First-principles data

crystal, symmetry, system, theory, calculated band gap [eV], lab value
tetragonal RuNi₂Cu₂Al₅ intermetallic, "P4/mmm, no. 123", -, r²SCAN, 0.00, -
tetragonal TiNi₄ intermetallic, "I4/m, no. 87", "(110) face, 4.0 Å thick film", HSE12s, 0.00, -
rhombohedral titanium vanadium carbide (TiV₂C₂), "R3̄m, no. 166", "(112̄0) face, 7.3 Å thick film", HSE03, 0.00, -
tetragonal strontium hafnium tin oxide (Sr₂HfSnO₆), "I4/m, no. 87", "(100) face, 5.7 Å thick film", PBE0@PBE, 5.26, -
monoclinic Zr₆C₃N₂, "C2/m, no. 12", -, SG4, 0.00, -
orthorhombic ordered GaP₀.₄Sb₀.₆(100) slab, "Imm2, no. 44", 6.2 Å thick film, r2SCAN-L, 0.39, "GaP0.4Sb0.6 (alloy, zinc blende, F-43m): band gap 1.04 eV (film, 300 K, spectroscopic ellipsometry)"
tetragonal nickel hafnium arsenide (NiHfAs₂), "P4/nmm, no. 129", -, DFT-LDA, 0.00, -
trigonal Hf₄In₂BN, "P3̄m1, no. 164", -, HISS, 0.00, -
Au3Ge2, P-1, -, HSE, 0.00, -
K4Ag2SbBi, Amm2, -, r²SCAN, 1.41, -
BaIrAs2, Cmcm, "(100) surface, 11.5 Å film", r2SCAN+D3(BJ)-ATM+SOC, 0.00, -
Pb2SnTeSe2, Cm, -, OFR2, 0.38, -